selenate jarosite KFe3(SeO4)2(OH)6: theory against experiment

Volume: calculated: r2SCAN+U 10.73 Å³/atom | measured: 10.61 Å³/atom (183 K, diffraction)